Calculated properties

According to r2SCAN meta-GGA, NaYbS2 [R-3m] (-2% uniaxial strain along [0001]) has an atomic volume of 21 Å3/atom. Measurements on unstrained NaYbS2 (R-3m) find a volume of 22.07 Å³/atom (diffraction).